Computed values

We ran PBEsol on BiSbSTe2 (space group C2/m) (remark: doubtful: it includes the strain energy of another functional's geometry) and found that its formation energy is -0.16 eV per atom. When an isolated sheet of GaIn5Se6 is calculated with SevenNet-0 (machine-learned potential), the formation energy is -0.54 eV per atom. When a sheet of Janus PtSSe (space group P3m1) (1 layer) is calculated with PBE+D3(BJ), the formation energy is -0.25 eV per atom. We ran SevenNet-l3i5 (machine-learned potential) on SnTiSr2O6 (space group Fm-3m) and found that its formation energy is -2.67 eV per atom. We ran r2SCAN on Sr3LiSbO6 (space group R-3c) (remark: doubtful: it includes the strain energy of another functional's geometry) and found that its formation energy is -2.67 eV per atom. When GaIn2AlTe4 (space group I222) is calculated with r2SCAN, the formation energy is -0.22 eV per atom. We ran PET-OMat-S (machine-learned potential) on ordered Cd0.8Hg0.2Te (space group Imm2) and found that its formation energy is -0.40 eV per atom. When In2Al2PAs3 (space group Pm) is calculated with r2SCAN, the formation energy is -0.50 eV per atom. When beta-PtI2 (space group P21/c) is calculated with optB88-vdW, the formation energy is -0.40 eV per atom. As measured, PtI2 (phase not stated) has a formation enthalpy of -16.7 kJ/mol (298 K). When In2Al3P2As3 (space group Cm) is calculated with RPBE+D3 (remark: doubtful: it includes the strain energy of another functional's geometry), the formation energy is -0.42 eV per atom. We ran PBE+D3(BJ) on Mg2SrN2 (space group P-3m1) (remark: doubtful: it includes the strain energy of another functional's geometry) and found that its formation energy is -1.01 eV per atom. When HfTiO4 (space group P-421m) is calculated with PBE (remark: doubtful: it includes the strain energy of another functional's geometry), the formation energy is -3.27 eV per atom. Experiment gives HfTiO4 (orthorhombic alpha-PbO2 type, disordered, Pbcn) a formation enthalpy of -3.513 eV/atom (powder, 298 K, oxide-melt solution calorimetry with tabulated oxide enthalpies). When Zn4HgSe4Te (space group Imm2) is calculated with AM05 (remark: doubtful: it includes the strain energy of another functional's geometry), the formation energy is -0.43 eV per atom. We ran PBE on Co2NbSbS2 (space group Pmn21) (remark: doubtful: it includes the strain energy of another functional's geometry) and found that its formation energy is -0.24 eV per atom. We ran PET-OMAD-S (machine-learned potential) on an isolated sheet of cupric bromide (CuBr2) (space group C2/m) (layer number N = 1) (remark: doubtful: it includes the strain energy of another functional's geometry) and found that its formation energy is -0.39 eV per atom. We ran PET-OMAD-S (machine-learned potential) on Zn6Sr3AsP2Sb3 (space group P31m) and found that its formation energy is -0.55 eV per atom. When TaZr2C3 (space group I4/mmm) is calculated with PBEsol, the formation energy is -0.86 eV per atom. We ran MACE-MPA-0 (machine-learned potential) on diruthenium phosphide (Ru2P) (space group Fm-3m) and found that its formation energy is -0.33 eV per atom. When a sheet of TiSnSe4 (space group P2/m) (1 layer) is calculated with MACE-MPA-0 (machine-learned potential) (remark: doubtful: it includes the strain energy of another functional's geometry), the formation energy is -0.68 eV per atom. When β-GaInO3 is calculated with LDA (remark: doubtful: it includes the strain energy of another functional's geometry), the formation energy is -2.04 eV per atom. We ran LDA on antiferrodistortive strontium titanium oxide and found that its formation energy is -3.58 eV per atom. In experiments on SrTiO3 (Pm-3m), the formation enthalpy is -400.9 kcal/mol (298 K). When cubic cesium lead tribromide (space group Pm-3m) is calculated with PBE, the formation energy is -1.40 eV per atom. When ThPd (space group Pnma) is calculated with rVV10 (remark: doubtful: it includes the strain energy of another functional's geometry), the formation energy is -0.75 eV per atom. We ran PBEsol on AlGa2AsSb2 (space group P3m1) and found that its formation energy is -0.16 eV per atom.